Simulation summary

revPBE+D3 run on monoclinic dicopper tin trisulfide finished: lattice constant a = 6.579 Å, lattice constant b = 11.391 Å, lattice constant c = 6.599 Å, cell angle β = 109.71 degrees; vs observed: a = 6.653, b = 11.537, c = 6.665 Å (single crystal, single-crystal X-ray diffraction, on the paper's own axes)